Computed values

Q: What does DFT-PBEsol give for Sn5Si3 (P3m1)?
A: The ΔE$_f$ is 0.2 eV per atom.

Task: estimate the DFT-PBE result for HfZrO4 (P-4m2) (remark: doubtful: it includes the strain energy of another functional's geometry).
Answer: ΔE$_f$ -3.5 eV per atom

Q: What does GW (G₀W₀@LDA) give for rutile MgF2 (P42/mnm) (started as Pnnm)?
A: The calculated E$_{gap}$ is 12.1 eV.
Experiment gives MgF2 (P42/mnm) a band gap of 12.4 eV (reflectance).

Task: estimate the DFT-PBE result for tetragonal CoAgZn$_2$ (P4/mmm, No. 123) (+1% (001) biaxial strain).
Answer: average Fermi velocity 5.054 10⁵ m/s

Task: estimate the r²SCAN+SOC result for tetragonal AuGaBi$_2$ (P4/mmm, No. 123).
Answer: calculated E$_{gap}$ 0.0 eV

Q: What does SevenNet-0 (machine-learned potential) give for Cd2SSe (P3m1)?
A: The ΔE$_f$ is -0.6 eV per atom.

Q: What does MACE-MPA-0+D3(BJ) (machine-learned potential) give for monoclinic LaAlSi$_2$O$_7$ (C2, No. 5)?
A: The lowest Γ-point phonon frequency excluding acoustic modes (imaginary reported as negative) is 93.18 cm^-1.

Q: What does DFT-r2SCAN give for tetragonal Ti$_2$Co$_3$Al$_3$ (P-4m2, No. 115)?
A: The electronic density of states near the Fermi level (within about 0.2 eV) is 0.902 states/eV per atom.